{"compound": "GdPdAs", "space_group": "P63mc", "method": "r2SCAN", "average volume per atom [Å³/atom]": 20.4}
{"compound": "C14 Laves phase LuRe2", "method": "r2SCAN", "average volume per atom [Å³/atom]": 17.9}
{"compound": "Cs2NiI6", "space_group": "Fm-3m, #225", "method": "r2SCAN+rVV10", "average volume per atom [Å³/atom]": 38.6}
{"compound": "ZnTa2O6", "space_group": "Pbcn, #60", "experimental value": "volume = 11.32 Å³/atom (diffraction)", "method": "r2SCAN", "average volume per atom [Å³/atom]": 11.3}
{"compound": "K2NaSb", "space_group": "F-43m, #216", "method": "HSEsol", "average volume per atom [Å³/atom]": 32.2}
{"compound": "CuH2F4", "space_group": "P21/c, #14", "method": "r2SCAN+rVV10", "average volume per atom [Å³/atom]": 9.3}
{"compound": "PO2", "space_group": "R3m, #160", "method": "PBE", "average volume per atom [Å³/atom]": 18.9}
{"compound": "ordered Cs0.8Rb0.2Au", "space_group": "I4/m, #87", "method": "PBE", "average volume per atom [Å³/atom]": 50.0}
{"compound": "Mn8PdAu", "space_group": "P4/mmm, #123", "method": "r2SCAN", "average volume per atom [Å³/atom]": 15.1}
{"compound": "Nb3IrB3", "space_group": "C2/m", "method": "PBE", "average volume per atom [Å³/atom]": 11.9}
{"compound": "RbLuO2", "space_group": "P63/mmc, #194", "experimental value": "RbLuO2 (R-3m): volume = 15.98 Å³/atom (diffraction)", "method": "PBE", "average volume per atom [Å³/atom]": 16.7}
{"compound": "La2BrCl2", "space_group": "C2/m, #12", "method": "r2SCAN+rVV10", "average volume per atom [Å³/atom]": 31.4}
{"compound": "Co3Fe2F15", "space_group": "P-1, #2", "method": "r2SCAN+U", "average volume per atom [Å³/atom]": 14.4}
{"compound": "Ca4FeO5", "space_group": "Cm, #8", "method": "r2SCAN+U", "average volume per atom [Å³/atom]": 13.0}
{"compound": "AlPO4", "space_group": "C222", "experimental value": "AlPO4 (P3121): volume = 12.86 Å³/atom (diffraction)", "method": "r2SCAN", "average volume per atom [Å³/atom]": 22.5}
{"compound": "KCd3InO5", "space_group": "R3m", "method": "r2SCAN", "average volume per atom [Å³/atom]": 13.9}